Crystal, Symmetry, System, Method, Remark, Result, expt.
ordered Zr₀.₅Ti₀.₅N, "P4/mmm, no. 123", -, DFT-PBE, -, N(E) within ~0.2 eV of EF 0.435 states/eV per atom, -
ordered HfS₀.₅Se₁.₅, "P3m1, no. 156", "neutral native hafnium interstitial, periodic cell with 24 atoms", PBE+D3(BJ), -, maximum host-atom displacement Δr_max 0.167 Å, -
ordered W₀.₅Mo₀.₅N, "Pmm2, no. 25", "neutral nitrogen vacancy (next to 2 Mo and 4 W), supercell size: 32 atoms, reference: pure elements", DFT (r2SCAN), doubtful: it includes the strain energy of another functional's geometry, E_f 0.02 eV, -
SnGeSe4, -, "In substituting for Ge in a sheet, 25% In", DFT-PBE, doubtful, total magnetization of the cell 0.170 μB; highest spin moment of any atom 0.006 μB, -
MnFePdNi(110) surface, "P4mm, no. 99", 7.6 Å thin film, DFT-PBEsol, -, nearest-neighbor distance averaged over all atoms 2.458 Å; separation of the film's two opposite outermost atomic planes 6.101 Å; minimum atomic pair distance r_min 2.375 Å, -
GeTiO₃, -, "aluminum-on-germanium substitution in a sheet, substituted fraction x = 1/6", DFT-PBEsol, doubtful, work function Φ 4.38 eV, -
ordered Ge₀.₂₅Sn₀.₃₇₅Si₀.₃₇₅, "R3m, no. 160", -, RPBE, -, N(E) within ~0.4 eV of EF 0.057 states/eV per atom, -
Cd₃Se₂S(010) surface, "Cmc2₁, no. 36", 3.7 Å thin film, DFT (r2SCAN), -, ionisation energy 5.88 eV, -
HfSn2S5Se, Cm, "sheet, 1 layer", vdW-DF-cx, -, ionisation energy 6.44 eV, -
paraguanajuatite (Bi₂Se₃), -, -, PBE+D3(BJ), -, cell length a 4.145 Å; lattice parameter c 28.31 Å; theoretical density 7.745 g/cc; nearest-neighbor distance averaged over all atoms 2.905 Å; average interlayer spacing 9.437 Å, "a = 4.14, c = 28.701 Å (rhombohedral, 300 K, hexagonal setting, powder XRD), density = 7.51 g/cm³ (298 K)"
SrPdAuGe₂, "F222, no. 22", -, DFT-PBEsol, -, N(E) within ~0.4 eV of EF 0.449 states/eV per atom; enthalpy of mixing ΔH_mix from the I4/mmm end members SrPd₂Ge₂ and SrAu₂Ge₂ 6.408 meV/atom, -
W, -, "(110) slab, approx. thickness 9 Å, Mo instead of the outermost W", DFT (LDA), -, computed energy band gap 0.00 eV, -
LaSbTe(100) surface, "P4/nmm, no. 129", 11.1 Å thin film, DFT-PBE, -, work function Φ 4.35 eV, -
L11 NiCu, R-3m, "(11-20) surface, 6.3 Å film", DFT-PBE, -, work function Φ 4.53 eV, -
PbSn₄Se₅(110) surface, "I4/mmm, no. 139", 9.0 Å thin film, DFT-PBE, -, ionisation energy 4.02 eV, -
HfZr₂N₃, "P3̄m1, no. 164", "neutral native nitrogen interstitial, supercell size: 24 atoms, reference: pure elements", DFT (LDA), doubtful: it includes the strain energy of another functional's geometry, E_f 2.38 eV, -
chalcopyrite CuInSe₂(110) surface, -, 4.2 Å thin film, DFT-PBE, -, nearest-neighbor distance averaged over all atoms 2.458 Å; separation of the film's two opposite outermost atomic planes 2.703 Å; minimum atomic pair distance r_min 2.352 Å, -
fluorite-type LuH2, Fm-3m, "Ti substituting for Lu, 1 in 8", PET-OMAD-S (machine-learned potential), -, energy of substitution 0.66 eV, -
BiSbGa2Te6, Pm, "sheet, 1 layer", DFT (LDA), -, computed energy band gap 0.23 eV, -
β-Sn₃N₄(0001) surface, -, 6.9 Å thin film, DFT (LDA), -, electron affinity 5.32 eV, -
Ca₂NH(101̄0) surface, "P3̄m1, no. 164", 9.0 Å thin film, HSE06@PBE, -, computed Eg^dir 2.187 eV, -
WMoSe2STe, -, sheet, HSE06@PBE, doubtful, electron affinity 3.73 eV, -
CsSbO₂, "C2/c, no. 15", -, MACE-MPA-0 (machine-learned potential), -, cell volume per atom 25.0 Å³ per atom, -
face-centered cubic Au, -, -, DFT-PBEsol, -, cell volume per atom 17.3 Å³ per atom, "volume = 16.88 Å³/atom (293 K, diffraction)"